First-principles data

## WTi5C6 (C2/m), (100) surface, 6.4 Å film
DFT-PBE results
remark: doubtful
DOS within ~0.2 eV of EF: 0.330 states/eV per atom

## wurtzite AlN (P63mc), (10-10) surface, 8.1 Å film
DFT-PBEsol results
CBM depth below vacuum: 3.18 eV
observed: AlN (wurtzite, P63mc): electron affinity = 1.9 eV (298 K)

## trigonal ScInCS (P3m1, No. 156), v_S⁰, pure-element reservoirs, 36-atom supercell
PET-OMat-S (machine-learned potential) results
E_form: 3.66 eV

## monoclinic Sn₄In₃SbSe₁₀ (Pm, No. 6)
PET-OMat-S (machine-learned potential) results
average volume per atom: 28.3 Å3/atom

## CuNi3I8 (C2/m), sheet, 1 layer
r2SCAN+rVV10 results
net magnetization: 0.53 μB per atom

## (1 0 0)-oriented orthorhombic RuB₂ surface, 4.3 Å thick film
DFT-PBEsol results
surface energy per unit area: 3.09 J/m²

## (1 1 0)-oriented GaP surface, 5.8 Å thick film
DFT-PBE results
CBM depth below vacuum: 4.99 eV
observed: electron affinity = 3.74 eV ((110) face, photoemission ionisation energy less the band gap)

## trigonal ZnGeNAs (P3m1, No. 156), v_N⁰, pure-element reservoirs, 36-atom supercell
DFT-PBE results
E_form: 0.08 eV

## (1 0 0)-oriented tetragonal CeCo₂Si₂ surface (I4/mmm, No. 139), 7.8 Å thick film
DFT-r2SCAN results
remark: doubtful
DOS within ~0.2 eV of EF: 1.018 states/eV per atom

## monoclinic HfSnS₂Se₂ (Pm, No. 6)
SevenNet-0+D3(BJ) (machine-learned potential) results
K0: 37 GPa

## rhombohedral Mg₂Zn₃S₃Se₂ (R3m, No. 160)
DFT-PBEsol results
average volume per atom: 21.8 Å3/atom

## (0 1 0)-oriented orthorhombic Hf₂Ti₇ surface (Amm2, No. 38), 13.6 Å thick film
DFT (LDA) results
work function Φ: 4.51 eV

## monoclinic WMoS₃Te (Pm, No. 6)
r2SCAN+rVV10 results
hole effective mass (harmonic mean over directions): 0.888 m_0

## NbWS2Se2 (P-6m2)
r2SCAN+rVV10 results
remark: doubtful: it includes the strain energy of another functional's geometry
ΔHf: -0.91 eV/atom

## orthorhombic Li₂GeO₃ (Cmc2₁, No. 36)
DFT-PBEsol results
lattice parameter a: 9.612 angstrom
b lattice parameter: 5.464 angstrom
cell length c: 4.855 angstrom
density: 3.504 g/cm³
mean nearest-neighbor separation: 1.809 angstrom
shortest interatomic distance: 1.723 angstrom
observed: a = 9.634, b = 5.481, c = 4.843 Å (diffraction, on the paper's own axes), density = 3.53 g/cm³ (294 K)

## tetragonal CuIn₂S₄ (I4₁/amd, No. 141), Ge_In, 1-in-8 replacement
DFT-PBEsol results
remark: doubtful
DOS within ~0.4 eV of EF: 0.438 states/eV per atom

## Pt2GeSi (Pmma), (100) surface, 7.3 Å film
DFT-PBEsol results
work function Φ: 4.94 eV

## PbSi2Ge3 (P3m1), As substituting for Ge (next to 1 Pb and 3 Si), under +0.75% of biaxial strain in the (0001) plane ({111} on the underlying cubic axes), 1 in 12
DFT-PBE results
DOS within ~0.4 eV of EF: 0.232 states/eV per atom

## spinel CdAl₂O₄
DFT (LDA) results
ΔHf: -2.96 eV/atom
observed: formation enthalpy = -1917 kJ/mol (298 K, Kubaschewski's thermochemical tables)

## monoclinic BiSb₃S₄Br₄ (Pm, No. 6)
PBE+D3 results
remark: doubtful: it includes the strain energy of another functional's geometry
ΔHf: -0.61 eV/atom

## trigonal Y₂CH₂ (P3̄m1, No. 164), B_C, 1-in-6 replacement
vdW-DF-C09 results
remark: doubtful: it includes the strain energy of another functional's geometry
substitutional energy: 1.60 eV

## monoclinic PtCu₃ (P2/m, No. 10)
EAM (force field) results
remark: doubtful: it relaxed to a cell whose proportions differ from the given one's by over 8%
average volume per atom: 12.1 Å3/atom

## Sr4NbSnTi2O12 (I4/mmm)
DFT (LDA) results
remark: doubtful: the cell and its end members may not have kept one structure
mixing energy relative to Sr₂NbTiO₆ and Sr₂SnTiO₆ in the P4/mmm structure: 9.234 meV per atom

## Al2TaNbO8 (Cm)
MACE-MPA-0 (machine-learned potential) results
K0: 167 GPa